Computed values

| formula | symmetry | case | measured | theory | volume [Å³ per atom] |
|---|---|---|---|---|---|
| GaAlNAs | Pmm2 | - | - | PET-OMat-S (machine-learned potential) | 16.6 |
| GeSi<sub>5</sub> | #51 | -0.8% uniaxial strain parallel to [010] | - | DFT (PBE) | 20.8 |
| LiMgMn<sub>3</sub>O<sub>8</sub>Zn | #160 | biaxially strained by -1.5% in the (0001) plane | - | SevenNet-l3i5 (machine-learned potential) | 10.5 |
| YNbO4 | P21 | -2% biaxial strain in the (001) plane | unstrained YNbO4 (C2/c): volume = 12.36 Å³/atom (diffraction) | DFT (r2SCAN) | 11.7 |
| Al3P2As | Imm2 | +2.4% biaxial strain in the (001) plane | - | PET-MAD-S 1.6 (machine-learned potential) | 21.8 |
| MoN<sub>6</sub>Zr<sub>5</sub> | #187 | - | - | PET-OMAD-S (machine-learned potential) | 11.4 |
| cubic perovskite lead metastannate | - | - | PbSnO3 (Fd-3m): volume = 15.39 Å³/atom (diffraction) | vdW-DF | 14.9 |
| zinc-blende CdTe | F-43m | +0.5% uniaxial strain along [111] | unstrained CdTe (F-43m): volume = 34.01 Å³/atom (diffraction) | WC | 34.5 |
| MgSi<sub>8</sub>Ti<sub>11</sub> | #83 | biaxially strained by +1.6% in the (001) plane | - | PET-MAD-S 1.6 (machine-learned potential) | 15.7 |
| B<sub>2</sub>NP | #164 | - | - | DFT (PBEsol) | 7.6 |
| ε-cobalt metal | #213 | - | Co (Fm-3m): volume = 11.13 Å³/atom (diffraction) | SevenNet-l3i5 (machine-learned potential) | 11.2 |
| As<sub>2</sub>Nb<sub>3</sub>P<sub>2</sub>Ta | #25 | biaxially strained by -1.2% in the (001) plane | - | DFT (PBEsol) | 16.1 |
| CdCl2 | R-3m | - | volume = 24.94 Å³/atom (diffraction) | PET-MAD-S 1.6+D3(BJ) (machine-learned potential) | 24.7 |
| Al<sub>2</sub>Ir | #123 | biaxially strained by +1% in the (001) plane | - | MACE-MPA-0 (machine-learned potential) | 17.3 |
| Cd<sub>2</sub>SeTe<sub>4</sub>Zn<sub>3</sub> | #160 | - | - | DFT (PBEsol) | 29.2 |
| ScNbO<sub>4</sub> (scandium orthoniobate) | #119 | - | - | DFT (PBE) | 13.6 |
| GeSb (germanium antimonide) | #225 | - | - | DFT (PBE) | 24.7 |
| cubic perovskite calcium titanium trioxide | - | - | CaTiO3 (Pnma): volume = 11.17 Å³/atom (298 K, diffraction) | PET-OMAD-S (machine-learned potential) | 11.3 |
| SiSn | #186 | - | - | GFN1-xTB (tight binding) | 27.5 |
| S<sub>3</sub>SnSr | #160 | pressurized to 2 GPa | - | PET-OMat-S (machine-learned potential) | 23.6 |
| PAsO4 | Pnma | -2% biaxial strain in the (100) plane | unstrained PAsO4 (Pnma): volume = 12.71 Å³/atom (diffraction) | PET-MAD-S 1.6+D3(BJ) (machine-learned potential) | 12.2 |
| N<sub>2</sub>NbTi | #166 | - | - | DFT (r2SCAN) | 10.1 |
| NiPS<sub>3</sub> (nickel hexathiohypodiphosphate) | #12 | +0.5% uniaxial strain parallel to [100] | - | PBE+D3(BJ) | 17.7 |
| Pt<sub>2</sub>Si<sub>3</sub>V | #26 | - | - | DFT (r2SCAN) | 14.3 |
| Ge<sub>5</sub>Si<sub>4</sub>Sn | #160 | biaxially strained by -3% in the (0001) plane | - | MACE-MPA-0 (machine-learned potential) | 22.2 |
| AlAs<sub>6</sub>Ga<sub>5</sub> | #21 | biaxially strained by -1% in the (001) plane | - | GFN1-xTB (tight binding) | 23.4 |
| GaSe<sub>2</sub>Tl | #166 | - | GaSe2Tl (I4/mcm): volume = 26.01 Å³/atom (diffraction) | PET-OMat-S (machine-learned potential) | 25.2 |
| BaMg<sub>4</sub>Sr | #186 | - | - | PET-OMat-S (machine-learned potential) | 32.4 |
| NbO<sub>5</sub>Ta | #6 | biaxially strained by +2.4% in the (001) plane | - | PET-OMAD-S (machine-learned potential) | 14.2 |
| Hf5Al2C3 | R-3m | +1% biaxial strain in the (0001) plane | - | DFT (PBE) | 16.2 |
| CaO<sub>6</sub>PbTi<sub>2</sub> | #160 | biaxially strained by -1% in the (0001) plane | - | DFT (PBEsol) | 11.8 |
| AlAsBN | #187 | - | - | PBE+D3 | 15.8 |